Computed values

1. Ba3Ni4Si16 [I4/mmm]: PBE mean atomic volume 17.6 Å³/atom
2. Br4CaCd [P2/m], ε_[001] = -1.5%, uniaxial: PBE+D3(BJ) total energy per atom referenced to zero strain 0.685 meV atom⁻¹, σ (uniaxial, tension positive) -0.480 GPa
3. Co3PdPt3Zn [P4mm]: LDA (remark: doubtful: it includes the strain energy of another functional's geometry) formation enthalpy -0.13 eV per atom
4. ordered Ga0.625Al0.375N [Cm], ε_[001] = +0.75%, uniaxial: PBEsol maximum first-shell bond length around nitrogen 1.964 Å, average transverse strain -0.182 %
5. SnTe [Cmcm]: PW91 (remark: doubtful) density of electronic states g(E) within roughly 0.2 eV on either side of the Fermi level 0.030 states/eV per atom
6. HfO8Si2Sn [P3], external pressure of 4 GPa: LAK theoretical Eg 4.00 eV
7. Cd2MgO6Sn3 [P4mm]: PBE+D3(BJ) conduction-band effective mass 1.22 m0
8. ordered Ge0.125Si0.875 [C2/m], biaxially strained by -1.5% in the (010) plane: PBEsol total energy per atom referenced to zero strain 5.841 meV atom⁻¹, average of the two in-plane principal stresses (tension taken as positive) -3.072 GPa
9. AlN2Nb [P-3m1], under biaxial strain of +2.4% in the (0001) plane, other dimensions fixed: MACE-MPA-0 (machine-learned potential) total energy per atom referenced to zero strain 21.95 meV atom⁻¹, average of the two in-plane principal stresses (tension taken as positive) 13.86 GPa
10. LaO6RbSrTe [F-43m]: PBE mass density 5.517 g/cm^3, unit-cell parameter a 8.639 Å
11. O2Si [P6_222], biaxially strained by +1.2% in the (10-10) plane: r2SCAN c 5.611 Å, mass density 2.405 g/cm^3, nearest-neighbor distance averaged over all atoms 1.613 Å, shortest O nearest-neighbour distance 1.612 Å, maximum first-shell bond length around oxygen 1.616 Å, strain perpendicular to the (10-10) plane -1.245 %; vs observed: unstrained O2Si (β-quartz (high temperature), P6222): a = 4.999, c = 5.457 Å (high-temperature phase); unstrained O2Si (β-quartz, P6222): density 2.533 g/cm³
12. AuCuSnSb [P3m1]: PET-MAD-S 1.6 (machine-learned potential) frequency of the lowest Γ-point optical mode (negative values denote imaginary frequencies) 70.56 cm⁻¹
13. Eu3ReC7 [Cmcm]: PBE+U formation enthalpy 0.36 eV per atom
14. 2H-Te2W [P6_3/mmc]: rev-vdW-DF2 mass density 9.541 g/cm^3, nearest-neighbor distance averaged over all atoms 2.737 Å, unit-cell parameter a 3.536 Å, c 14.11 Å, mean distance between the tellurium site and the 3 closest atoms 2.737 Å; vs observed: Te2W (Pmn21): density 9.43 g/cm³
15. YNbO4 [P21], -2% biaxial strain in the (001) plane: GW (G₀W₀@PBE) theoretical Eg 4.09 eV; vs observed: unstrained YNbO4 (C2/c): optical gap 4.3 eV (luminescence excitation spectrum)
16. ordered W0.5Mo0.5O3 [Cmcm], biaxially strained by -1.5% in the (001) plane: SevenNet-l3i5 (machine-learned potential) mean atomic volume 14.2 Å³/atom
17. In2NP [P3m1]: PBE mean atomic volume 21.0 Å³/atom
18. Ge2As2Te5 [P3m1], P3m1 order with 29% unlike pairs: rev-vdW-DF2 density of electronic states g(E) within roughly 0.4 eV on either side of the Fermi level 0.170 states/eV per atom, relative energy vs. the P-3m1 ordering with 29% heteroatomic pairs -2.320 meV atom⁻¹
19. Al3GaIn2N6 [Cm], biaxially strained by -1.5% in the (001) plane: HSE06@PBE theoretical minimum vertical band gap 2.589 eV
20. ordered Ge0.5Si0.5O2 [Cmmm], ε_[001] = -1%, uniaxial: rigid-ion Morse (force field) mean atomic volume 8.8 Å³/atom
21. AsBr4Li [C2/m]: vdW-DF-cx frequency of the lowest Γ-point optical mode (negative values denote imaginary frequencies) 54.96 cm⁻¹
22. rock-salt NV: PBE mean atomic volume 8.7 Å³/atom; vs observed: volume 8.77 Å³/atom (diffraction)
23. Ga4AlAsPSb3 [Cm], +3% uniaxial strain along [001]: PBE maximum first-shell bond length around arsenic 2.574 Å, average transverse strain -0.468 %
24. Al2TeSe [R3m]: PBE+D3(BJ) conduction-band effective mass 0.37 m0
25. ordered W0.5Mo0.5SSe [Pm]: MACE-MPA-0+D3(BJ) (machine-learned potential) shear modulus (VRH average) 39.26 GPa, E_Hill 98.05 GPa, νH 0.249
26. Sc5YN6 [C2/m]: PET-MAD-S 1.6+D3(BJ) (machine-learned potential) frequency of the lowest Γ-point optical mode (negative values denote imaginary frequencies) 165.0 cm⁻¹
27. Sr2H2ClBr [P4mm], at 8 GPa: PBE+D2 average electronic part of the relative permittivity 4.104, static refractive index n(0) averaged over directions 2.026, double refraction (ne − no) 0.010
28. V2SSe3 [P3m1]: PBE (remark: doubtful: it includes the strain energy of another functional's geometry) formation enthalpy -0.74 eV per atom
29. CsFeSe2 [Immm], antiferromagnetic order between adjacent (001) planes: PBE theoretical Eg 0.00 eV
30. TaWS2Se2 [P3m1], -0.75% biaxial strain in the (0001) plane: r2SCAN+rVV10 unit-cell parameter a 3.286 Å, c 12.75 Å, mass density 8.174 g/cm^3, nearest-neighbor distance averaged over all atoms 2.473 Å, shortest W nearest-neighbour distance 2.424 Å, maximum first-shell bond length around tungsten 2.535 Å
31. cubic perovskite CsF3Hg: PBEsol mass density 6.746 g/cm^3, nearest-neighbor distance averaged over all atoms 2.480 Å, unit-cell parameter a 4.581 Å, mean distance between the mercury site and the 6 closest atoms 2.290 Å; vs observed: a = 4.57 Å
32. ordered Sn0.25Si0.25Ge0.5 [R3m], biaxially strained by +3% in the (0001) plane: LAK density of electronic states g(E) within roughly 0.2 eV on either side of the Fermi level 0.033 states/eV per atom